Formula, Space group, System, Functional, Remark, Electron affinity [eV], measured
trigonal ordered MgS0.5Se0.5(11-20) slab, P3m1, t_film = 10.4 Å, DFT-PBE, -, 3.27, -
orthorhombic SeSn, Pnma, "free-standing 2D crystal, 3 layers thick", HSEsol, -, 3.59, "SeSn (orthorhombic (GeS-type, Pnma)): electron affinity 4.03 eV ((100) face, photoemission plus optical absorption)"
cubic BN(1 1 0) slab, F-43m, t_film = 9.0 Å, DFT-PBEsol, -, 4.49, "BN (cubic, F-43m): electron affinity -0.3 eV"
rhombohedral indium gallium zinc oxide (InGaZnO4), R3m, "(11-20) slab, t_film = 8.4 Å", DFT-PBE, -, 4.80, -
orthorhombic ordered Si0.5Ge0.5(0 1 0) slab, Imm2, H-terminated 6.5 Å slab, RPBE, -, 3.70, -
rhombohedral BiSbTe3, R3m, "free-standing 2D crystal, thickness 1 layer", r2SCAN+D3(BJ), doubtful, 4.19, -
trigonal potassium silver bromide (KAgBr2), P-3m1, "(10-10) slab, t_film = 7.3 Å", PBE+D3, -, 3.11, -
Sb4S3Te3, C2/m, "(010) surface, 4.1 Å film", DFT-PBE, -, 3.62, -
PbZrS3, Pnma, "(010) surface, 7.4 Å film", DFT (LDA), -, 4.61, -
GeSi2N4, P21/m, "(010) surface, 7.4 Å film", DFT-PBEsol, -, 4.89, -
Ge3Si, P63mc, "(10-10) surface, 6.8 Å film, hydrogen-capped", PBE+D3(BJ), -, 3.46, -
KAlF4, I-4m2, "(100) surface, 7.3 Å film", PW91, -, 2.57, -
Si2N2O, -, "(110) film, about 14 Å thick", DFT-r2SCAN, -, 2.61, -
wurtzite SeZn(10-10) slab, -, t_film = 3.5 Å, DFT-PBEsol, -, 3.43, SeZn (F-43m): electron affinity 4.09 eV (approximate value)
2H-GaP(11-20) slab, -, t_film = 3.9 Å, DFT-PBEsol, -, 3.90, "GaP (cubic, F-43m): electron affinity 4 eV"
polar orthorhombic HfO2(1 0 0) slab, Pca21, t_film = 7.8 Å, HSE06@PBE, -, 2.50, HfO2 (phase not stated): electron affinity 2.7 eV
trigonal lead silicide (PbSi2), P3m1, "(11-20) slab, t_film = 4.2 Å", rev-vdW-DF2, -, 4.46, -
orthorhombic ClCrO, Pmmn, "free-standing 2D crystal, 2 layers thick", DFT-HSE06, -, 4.23, -
tetragonal ordered CsBr0.5I0.5(1 1 0) slab, P4/mmm, t_film = 9.3 Å, PBE+SOC, -, 1.50, -
β-Cl2Mg, P-3m1, "free-standing 2D crystal, thickness 1 layer", DFT (LDA), -, 2.58, -
hexagonal ordered Sn0.5Ge0.5(10-10) slab, P63mc, H-terminated 7.5 Å slab, DFT-PBEsol, -, 3.73, -
WMoS4, Pmma, "sheet, 1 layer", rVV10, -, 4.15, -
Ga2AlP2Sb, P3m1, "(11-20) surface, 8.0 Å film", PBE+D3, -, 3.97, -
α-cristobalite O2Si(1 0 0) slab, -, t_film = 5.0 Å, DFT-PBEsol, -, 2.87, "O2Si (amorphous): electron affinity 0.9 eV (300 K, approximate)"
zinc-blende InAs, F-43m, "(110) surface, 13.1 Å film", DFT-r2SCAN, -, 4.34, "electron affinity 4.9 eV (single crystal, (110) face, photoelectric threshold minus gap)"
BiSbSe3, R3m, "sheet, 1 layer", DFT (LDA), -, 5.12, -
rhombohedral ordered Sc0.75Al0.25N(11-20) slab, R-3m, t_film = 4.7 Å, SCAN, -, 3.27, -
cubic lithium arsenide (Li3As), Fm-3m, "(1 1 0) slab, t_film = 15.2 Å", vdW-DF, -, 2.60, -
monoclinic manganese zinc chloride (MnZnCl4), C2/m, "free-standing 2D crystal, thickness 1 layer", vdW-DF, -, 4.41, -
Sb2Se3, Pnma, "sheet, 3 layers", PBE+D3, -, 4.23, Sb2Se3 (Pnma): electron affinity 4.15 eV
tetragonal Mg2N4SiSn(1 0 0) slab, I-4, t_film = 11.8 Å, HSE06@PBE, -, 5.25, -
rhombohedral PbSSnTe(11-20) slab, R3m, t_film = 4.3 Å, DFT-PBEsol, -, 3.51, -